Mg3Y3PtPd2 in P31m; PBEsol; density of electronic states g(E) within roughly 0.4 eV on either side of the Fermi level: 0.724 states/eV per atom
Sc3Te2Se2 in P-1, substitutional Y on the Sc site (Y_{Sc}) (next to 3 Se and 3 Te), on 1 of 12 sublattice sites; r2SCAN; density of electronic states g(E) within roughly 0.4 eV on either side of the Fermi level: 0.360 states/eV per atom
Ru3NiAl4 in I4/mmm, neutral Al vacancy, 32-atom cell, from the pure elements; r2SCAN; E_f: 4.4 eV
antiferrodistortive SrTiO3, substitutional N on the O site (N_{O}) (6-fold site), on 1 of 24 sublattice sites; HSE06; computed widest DOS gap near the Fermi level EF: 1.448 eV; computed E_gap (HOMO-LUMO): 1.256 eV; total magnetization of the cell: 1 Bohr magnetons; maximum spin magnetic moment on a single atom: 0.527 Bohr magnetons [lab value: undoped SrTiO3 (perovskite, I4/mcm): band gap = 3.26 eV (single crystal, 3 K, optical absorption)]
MgTiIrAl in F-43m, substitutional Tl on the Al site (Tl_{Al}), with 6.25% thallium; HSE06; computed widest DOS gap near the Fermi level EF: 1.590 eV; computed E_gap (HOMO-LUMO): 1.590 eV
KVF2Cl2 in P4/mmm; PBEsol; computed Eg: 0.0 eV
Mg2ZnSSe2(100) surface in Cmc2_1, t_film = 18.5 Å; LDA; valence band maximum below the vacuum level: 6.2 eV
ScMn4Al8 in I4/mmm, neutral Mn vacancy, 26-atom cell; TM; density of electronic states g(E) within roughly 0.4 eV on either side of the Fermi level: 0.672 states/eV per atom
InAlPSb in R3m; r2SCAN; lattice parameter a: 4.238 Å; unit-cell parameter c: 42.19 Å
FeIr2Rh in Pmm2; BEEF-vdW (remark: not the ground state); density of electronic states g(E) within roughly 0.4 eV on either side of the Fermi level: 1.130 states/eV per atom; spin polarisation near the Fermi level: -5.81 %; maximum spin magnetic moment on a single atom: 2.544 Bohr magnetons
Zr3IrNi2Zn3(10-10) surface in P-62m, t_film = 6.1 Å; PBEsol+DMFT; largest long-lived d-shell local moment in the paramagnetic state: 0.060 Bohr magnetons; largest instantaneous d-shell moment m_inst: 1.010 Bohr magnetons; quasiparticle mass enhancement: 1.049
BaAg2Bi2(100) surface in P4/nmm, t_film = 9.9 Å; r2SCAN; surface energy γ: 0.6 J m-2
Bi2SSe2(010) surface in Pnma, t_film = 4.1 Å; PBEsol; computed Eg: 1.1 eV
CaPtGeSi2 in I4mm, (100) surface, 6.4 Å film; r2SCAN; average distance from each atom to its closest neighbor: 2.548 Å; film thickness measured between the outermost atomic centers: 4.538 Å; minimum nearest-neighbour distance: 2.320 Å
FeCoTe4 in P2/m, sheet, 2 layers; r2SCAN; density of electronic states g(E) within roughly 0.2 eV on either side of the Fermi level: 0.404 states/eV per atom; spin polarisation near the Fermi level: -15.73 %; maximum spin magnetic moment on a single atom: 2.302 Bohr magnetons
Ta4W3Mo4 in C2/m, neutral missing W atom (V_{W}) (next to 3 Mo, 3 Ta and 2 W), 44-atom cell, chemical potentials of the pure elements; rev-vdW-DF2 (remark: doubtful: it includes the strain energy of another functional's geometry); E_f: 4.1 eV
Fe2Si3 in P-3m1, neutral Si on the Fe site (Si_{Fe}), 30-atom supercell; MS2; density of electronic states g(E) within roughly 0.4 eV on either side of the Fermi level: 0.421 states/eV per atom
Mg2RhSn in P6_3/mmc, substitutional Pd on the Rh site (Pd_{Rh}), on 1 of 8 sublattice sites; BEEF-vdW; density of electronic states g(E) within roughly 0.4 eV on either side of the Fermi level: 0.349 states/eV per atom
Pb2CuO2F2 in Fmmm; PBEsol; computed Eg: 0.0 eV
Co3Ag2Cu2 in R3m; PBEsol; lattice parameter a: 2.616 Å; unit-cell parameter c: 44.71 Å; ρ_calc: 9.770 g/cm³; average distance from each atom to its closest neighbor: 2.495 Å; minimum nearest-neighbour distance: 2.379 Å
InGa3P2As2 in R3m, Ge substituting for P (next to 3 Ga and 1 In), 1 in 8; HSE06; computed widest DOS gap near the Fermi level EF: 1.016 eV; computed E_gap (HOMO-LUMO): 0.000 eV
ZrAu in P4/mmm; PBEsol; density of electronic states g(E) within roughly 0.2 eV on either side of the Fermi level: 1.057 states/eV per atom; average Fermi velocity: 5.352 10⁵ m/s
antifluorite Li2O(110) surface, t_film = 8.1 Å; vdW-DF3-opt1; computed minimum direct energy gap: 3.437 eV
La2Ni4P3 in I-4m2; PBEsol; density of electronic states g(E) within roughly 0.2 eV on either side of the Fermi level: 0.296 states/eV per atom; Voigt–Reuss–Hill shear modulus: 68.79 GPa; E_Hill: 177.8 GPa; second-order elastic constant C11: 242.9 GPa; second-order elastic constant C12: 86.06 GPa; second-order elastic constant C13: 95.22 GPa
Pd3CuGa2 in P4/mmm, substitutional Au on the Cu site (Au_{Cu}), on 1 of 4 sublattice sites; OFR2 (remark: doubtful: it includes the strain energy of another functional's geometry); substitution energy E_sub: 0.2 eV
Sr2ZnSbP in Ima2; HSE06; formation energy from the elements: -1.0 eV atom⁻¹
CsCrTe2 in R-3m; PBEsol; mean atomic volume: 31 Å^3/atom
Nb3SiN in Cmcm; HSE06 (remark: doubtful: the average over energy may be far from the value at the Fermi level itself, and can even change the other way); density of electronic states g(E) within roughly 0.4 eV on either side of the Fermi level: 0.338 states/eV per atom
HfZrTa2Si2(100) surface in I4mm, t_film = 7.6 Å; r2SCAN+SOC (remark: doubtful: it includes the strain energy of another functional's geometry); surface energy γ: 2.6 J m-2
Au4ZnGe(010) surface in Fddd, t_film = 4.5 Å; vdW-DF2; density of electronic states g(E) within roughly 0.2 eV on either side of the Fermi level: 0.443 states/eV per atom
Pd5Sn, (110) film, about 9 Å thick ({111} on the underlying cubic axes), with Ni for the outermost Pd; HSE06 (remark: doubtful); vacuum work function: 4.3 eV
Hf2Ni2Au in P4/mbm; PBEsol+DMFT; largest long-lived d-shell local moment in the paramagnetic state: 0.039 Bohr magnetons; largest instantaneous d-shell moment m_inst: 1.028 Bohr magnetons; quasiparticle mass enhancement: 1.073